Computed values

Within DFT-PBEsol, Al<sub>2</sub>TaC<sub>3</sub> (space group P-3m1, No. 164) (-1% biaxial strain parallel to (10-10)) is found to have an atomic volume of 10.0 Å³/atom.

Within HISS, NbPd2Pt (space group I4/mmm) is found to have an atomic volume of 15.1 Å³/atom.

Within HISS, NaCaLaH<sub>6</sub> (space group P3, No. 143) is found to have an atomic volume of 12.7 Å³/atom.

Within PBEsol+D3, Cd<sub>4</sub>S<sub>3</sub>Te (space group P-4m2, No. 115) is found to have an atomic volume of 26.3 Å³/atom.

Within DFT-PBEsol, Y<sub>6</sub>InBiO<sub>2</sub> (space group Fm-3m, No. 225) is found to have an atomic volume of 21.2 Å³/atom.

Ca3Bi2 (space group P-3m1) was studied in SevenNet-0 (machine-learned potential), where its atomic volume equals 35.5 Å³/atom.

Within HISS, Y2In2AlN5 (space group R-3m) is found to have an atomic volume of 12.2 Å³/atom.

Within OFR2, Ti<sub>3</sub>Ag (space group Pm-3n, No. 223) (-3% biaxial strain parallel to (001)) is found to have an atomic volume of 15.8 Å³/atom. When unstrained Ti3Ag (P4/mmm) is measured, the volume is 17.31 Å³/atom (diffraction).

AgCuSb (space group F-43m, No. 216) was studied in DFT-PBEsol, where its atomic volume equals 18.9 Å³/atom.

Within rVV10, SrCdAsI (space group R-3m, No. 166) (-2% biaxial strain parallel to (0001)) is found to have an atomic volume of 32.3 Å³/atom.

Within DFT-HSE06, SnHfO<sub>4</sub> (space group Pmmm, No. 47) is found to have an atomic volume of 12.3 Å³/atom.

Within SCAN, CsKH2 (space group R3m) is found to have an atomic volume of 26.5 Å³/atom.

Within MACE-MPA-0+D3(BJ) (machine-learned potential), PtZr<sub>2</sub>S<sub>3</sub>Se<sub>3</sub> (space group P3m1, No. 156) is found to have an atomic volume of 21.9 Å³/atom.

Within Stillinger-Weber (force field), CdZn<sub>3</sub>S<sub>3</sub>Te (space group Cm, No. 8) is found to have an atomic volume of 23.1 Å³/atom.

BeZnTe<sub>2</sub> (space group Pmn2<sub>1</sub>, No. 31) was studied in MS0, where its atomic volume equals 25.2 Å³/atom.

Within r²SCAN+rVV10+SOC, β-WSi<sub>2</sub> (uniaxially strained by -1% along [1-100]) is found to have an atomic volume of 13.2 Å³/atom. As measured, unstrained WSi2 (I4/mmm) has a volume of 13.48 Å³/atom (diffraction).

Within SevenNet-l3i5 (machine-learned potential), Sc3In2YN6 (space group Amm2) is found to have an atomic volume of 12.6 Å³/atom.

SrAuGe<sub>3</sub> (space group I4mm, No. 107) was studied in DFT-HSE06, where its atomic volume equals 21.7 Å³/atom.

Ba<sub>4</sub>Zn<sub>2</sub>Sb<sub>3</sub>P (space group Cm, No. 8) was studied in AM05, where its atomic volume equals 33.3 Å³/atom.

GeSiS<sub>4</sub> (space group I-4, No. 82) was studied in DFT-HSE06, where its atomic volume equals 23.4 Å³/atom.

Al<sub>2</sub>O<sub>3</sub> (space group R3m, No. 160) was studied in BLYP+D3(BJ), where its atomic volume equals 9.2 Å³/atom. In the lab, Al2O3 (R-3c) shows a volume of 8.47 Å³/atom (diffraction).

Within rVV10, Ca<sub>2</sub>Ge<sub>4</sub>As<sub>3</sub>P (space group Pm, No. 6) is found to have an atomic volume of 23.4 Å³/atom.

Within DFT (LDA), Cu<sub>4</sub>Zn<sub>3</sub>Al (space group I4/mmm, No. 139) is found to have an atomic volume of 12.0 Å³/atom.

ZrNbCN (space group P2<sub>1</sub>/m, No. 11) was studied in HISS, where its atomic volume equals 11.5 Å³/atom.